Simulation summary

Calculations on Zn4OTeS2 (P-42m, tetragonal) with OFR2 yield a cell volume per atom of 19.0 Å^3/atom.

Calculations on V4CrFe (P4/mmm) with HSEsol yield a cell volume per atom of 11.8 Å^3/atom.

With SCAN+rVV10, we obtain for SiMoO5 (C2/c) a cell volume per atom of 12.2 Å^3/atom.

With PET-MAD-S 1.6 (machine-learned potential), we obtain for LuScZnIn (I4/mmm, tetragonal) (-1.5% (110) biaxial strain) a cell volume per atom of 21.3 Å^3/atom.

With PBEsol, we obtain for Pt3In (P63/mmc, hexagonal) a cell volume per atom of 16.0 Å^3/atom. When Pt3In (Pm-3m) is measured, the volume is 15.86 Å³/atom (diffraction).

Calculations on HfNb3N4 (I4/mmm, tetragonal) with HSE06 yield a cell volume per atom of 10.8 Å^3/atom.

With PBEsol, we obtain for InBiS2 (C2/m, monoclinic) (pressurized to 4 GPa) a cell volume per atom of 23.6 Å^3/atom.

Calculations on cubic ZrPt3 with LDA yield a cell volume per atom of 15.6 Å^3/atom. In the lab, it shows a volume of 15.88 Å³/atom (diffraction).

With PBEsol, we obtain for Mg3STe2 (Imm2, orthorhombic) a cell volume per atom of 29.3 Å^3/atom.

With HSE06, we obtain for SrCo2Al3 (P6/mmm, hexagonal) a cell volume per atom of 16.7 Å^3/atom.

With PET-OMat-S (machine-learned potential), we obtain for MnFe3Ni2Ge2 (Fmmm, orthorhombic) a cell volume per atom of 12.0 Å^3/atom.

With MACE-MPA-0 (machine-learned potential), we obtain for SrCdS2O8 (P-3m1, trigonal) a cell volume per atom of 15.1 Å^3/atom.